Nb₅AuBeSi (Fmmm, No. 69) was studied in DFT (r2SCAN), where its density ρ equals 8.95 g cm⁻³, its atomization energy per atom equals 5.82 eV atom⁻¹ and its electronic DOS g(EF) equals 0.76 per eV per atom.

Within DFT (r2SCAN), Ce₂Mg₂Al₆C₇ (R3̄m, No. 166) is found to have a net magnetic moment μ of 0.06 μ_B/atom.

BaBe2P2 (Pnma) was studied in DFT (PBE), where its mean atomic volume equals 17.9 A^3/atom.

Within DFT (PBE), CaEuH4 (P21/m) is found to have a largest atomic magnetic moment of 6.51 μB, a spontaneous magnetization of 1.08 T and an energetic preference for ferromagnetism over the lowest-lying alternative ordering of 2 meV per magnetic atom.

Within r2SCAN+D4, H6P2O5Cl2 (P1) is found to have an enthalpy of formation of -1.19 eV atom⁻¹.

Within DFT (r2SCAN), NaMgF3 (Pm-3m) is found to have a net magnetic moment μ of 0.00 μ_B/atom.

MgAl2O4 (R3m) was studied in hybrid DFT (HSE06), where its enthalpy of formation equals -3.05 eV atom⁻¹. In the lab, MgAl2O4 (spinel, Fd-3m) shows a formation enthalpy of -2299.9 kJ/mol.

Within DFT (r2SCAN), Sr₁₂Ni₂Sn₅ (P6̄, No. 174) is found to have a density ρ of 4.31 g cm⁻³, an atomization energy per atom of 2.99 eV atom⁻¹ and an electronic DOS g(EF) of 0.36 per eV per atom.

lead(II) oxide (Ibam, No. 72) was studied in r2SCAN+rVV10, where its bulk elastic modulus equals 29 GPa. Measurements on PbO (massicot (β-PbO), Pbcm) find a bulk modulus of 23 GPa (298 K, isothermal).

Within r2SCAN+rVV10, diamond-cubic germanium (Fd3̄m, No. 227) is found to have a net magnetic moment μ of 0.00 μ_B/atom.

KB₂F₇ (C2, No. 5) was studied in DFT (PBE), where its mean atomic volume equals 19.9 A^3/atom.

Within r2SCAN+U+rVV10, CdMnCl₄ (Fdd2, No. 43) is found to have a largest atomic magnetic moment of 4.49 μB, a spontaneous magnetization of 0.00 T and an energetic preference for ferromagnetism over the lowest-lying alternative ordering of -15 meV per magnetic atom.

Within hybrid DFT (HSE06), KBaNbO4 (C2/m) is found to have a calculated band gap Eg of 5.87 eV.

Within DFT (r2SCAN), lithium orthoniobate (Imma, No. 74) is found to have a net magnetic moment μ of 0.00 μ_B/atom.

cesium lead bromide (R3̄, No. 148) was studied in HSEsol, where its mean atomic volume equals 43.2 A^3/atom. As measured, CsPbBr3 (Pnma) has a volume of 39.83 Å³/atom (diffraction).

NiPt₃ (P4/mmm, No. 123) was studied in DFT (PBEsol), where its density ρ equals 19.18 g cm⁻³ and its electronic DOS g(EF) equals 1.41 per eV per atom.

Within DFT (r2SCAN), cesium hexafluoroiridate(IV) (P3̄m1, No. 164) is found to have a density ρ of 5.65 g cm⁻³, an energy relative to competing phases of -61 meV per atom and an atomization energy per atom of 3.98 eV atom⁻¹.

Within DFT (r2SCAN), TiAl₂Ge (I4̄m2, No. 119) (without spin polarization) is found to have a mean atomic volume of 15.3 A^3/atom.

Within DFT (r2SCAN), Li5Cu9Al2Si4 (P3m1) is found to have an enthalpy of formation of -0.18 eV atom⁻¹.

Within DFT (r2SCAN), CsPO3 (Pnma) is found to have a mean atomic volume of 19.8 A^3/atom.

Within r2SCAN+rVV10, Rb₃Mg₂PbBi₃ (Cmme, No. 67) is found to have an enthalpy of formation of -0.50 eV atom⁻¹.

Mg₃Ir(CN)₃ (P6₃/m, No. 176) was studied in DFT (LDA), where its mean atomic volume equals 12.5 A^3/atom.

Within r2SCAN+rVV10, Ca₆NiMn₂N₆ (R3̄, No. 148) is found to have a mean atomic volume of 14.6 A^3/atom.

cadmium arsenate (R3̄m, No. 166) was studied in DFT (r2SCAN), where its mean atomic volume equals 13.0 A^3/atom. In experiments on Cd3(AsO4)2 (P21/c), the volume is 13.91 Å³/atom (diffraction).